Simulation summary

Compound & Space group & Case & measured & Method & Remark & Highest zone-center phonon frequency [cm⁻¹] \\
\hline
Hg$_{4}$Se$_{3}$Te & R3m & -1.2% biaxial strain in the (11-20) plane & - & PET-MAD-S 1.6 (machine-learned potential) & without LO-TO splitting & 176 \\
MgZn$_{5}$Te$_{6}$ & P3m1 & - & - & MACE-MPA-0+D3(BJ) (machine-learned potential) & without LO-TO splitting & 271 \\
ZnIn$_{4}$As$_{4}$S & R3m & - & - & r²SCAN & without LO-TO splitting & 306 \\
YCu2Ga2 & I4/mmm & - & - & MACE-MPA-0 (machine-learned potential) & without LO-TO splitting & 223 \\
Na2BaSiTe4 & I-42m & on the lattice of Na2BaSiSe4 & - & r²SCAN & without LO-TO splitting & 396 \\
MgPt$_{6}$Si & P4/mmm & - & - & PBEsol & without LO-TO splitting & 302 \\
V6In2N & Fm-3m & - & - & HSE06 & without LO-TO splitting & 535 \\
TaAs & I41md & +1.5% uniaxial strain along [001] & TaAs (I41md): highest zone-centre phonon 261 cm⁻¹ (at room temperature, by polarised Raman scattering, on a single crystal) & SOGGA11 & without LO-TO splitting & 239 \\